DFT results

With DFT-PBE, we obtain for rock-salt barium telluride in Fm-3m (+1.2% uniaxial strain parallel to [001]) a density of 4.895 g/cm³, a mean distance to the nearest neighbour of 3.539 Å, a shortest distance from Ba to its first shell of neighbours of 3.539 Å, a longest distance from Ba to its first shell of neighbours of 3.587 Å and a mean transverse strain of -0.143 %. Experiment gives unstrained BaTe (Fm-3m) a density of 5.13 g/cm³ (298 K).
Calculations on hexagonal W5Ge3 in P63/mcm with DFT-PBEsol yield a density of 15.59 g/cm³, a mean distance to the nearest neighbour of 2.552 Å, a lattice constant a of 7.371 Å, a lattice constant c of 5.146 Å and a mean distance from the W site to its first shell of neighbours of 2.866 Å.
With PBE+D3(BJ), we obtain for monoclinic LiBiBr4 in C2/m a density of 4.997 g/cm³, a mean distance to the nearest neighbour of 2.780 Å, a lattice constant a of 12.84 Å, a lattice constant b of 4.048 Å, a lattice constant c of 6.931 Å and a β of the conventional cell of 98.84 °.
With DFT-PBEsol, we obtain for CaRuO3 in I4/mcm a density of 5.570 g/cm³, a mean distance to the nearest neighbour of 2.027 Å, a lattice constant a of 5.462 Å, a lattice constant c of 7.560 Å and a mean distance from the Ca site to its 12 nearest neighbours of 2.730 Å.
With DFT-PBEsol, we obtain for SrZrO3 in Pnma a density of 5.493 g/cm³, a mean distance to the nearest neighbour of 2.176 Å, a lattice constant a of 5.821 Å, a lattice constant b of 8.172 Å, a lattice constant c of 5.766 Å and a shortest distance from Zr to another atom of 2.094 Å. When it is measured, the density is 5.48 g/cm³ and a = 4.101 Å (perovskite, on the paper's own axes).
Calculations on trigonal MoNbS2Se2 in P3m1 with PBE+D3(BJ) yield a density of 5.952 g/cm³, a mean distance to the nearest neighbour of 2.475 Å, a lattice constant a of 3.287 Å, a lattice constant c of 12.26 Å and a mean distance from the Nb site to its 6 nearest neighbours of 2.515 Å.
Calculations on rock-salt ZrC in Fm-3m with DFT-PBE yield a density of 6.552 g/cm³, a mean distance to the nearest neighbour of 2.356 Å, a lattice constant a of 4.712 Å and a mean distance from the Zr site to its 6 nearest neighbours of 2.356 Å. When ZrC (Fm-3m) is measured, the density is 6.56 g/cm³ (cubic, theoretical density) and a = 4.698 Å (polycrystal, X-ray diffraction).
With DFT (LDA), we obtain for monoclinic CaLa2HfO6 in P21/c a density of 7.118 g/cm³, a mean distance to the nearest neighbour of 2.137 Å, a lattice constant a of 5.701 Å, a lattice constant b of 5.919 Å, a lattice constant c of 9.961 Å and a β of the conventional cell of 124.7 °.
Calculations on rhombohedral WZrC2 in R-3m with DFT (LDA) (remark: doubtful) yield a density of 11.14 g/cm³.
Calculations on monoclinic SiGe2Sb4 in P21/m with DFT-PBEsol yield a density of 4.912 g/cm³, a mean distance to the nearest neighbour of 2.673 Å, a lattice constant a of 10.84 Å, a lattice constant b of 4.079 Å, a lattice constant c of 11.04 Å and a β of the conventional cell of 113.8 °.
Calculations on tetragonal HfNbGe2O8 in I-4 with DFT-PBE yield a density of 7.198 g/cm³, a mean distance to the nearest neighbour of 1.877 Å, a lattice constant a of 4.916 Å, a lattice constant c of 10.40 Å and a mean distance from the Nb site to its 8 nearest neighbours of 2.165 Å.
Calculations on Pb2SSe in R-3m with DFT-PBE yield a density of 7.646 g/cm³, a mean distance to the nearest neighbour of 3.037 Å, a lattice constant a of 4.321 Å, a lattice constant c of 21.17 Å and a mean distance from the Pb site to its 6 nearest neighbours of 3.056 Å.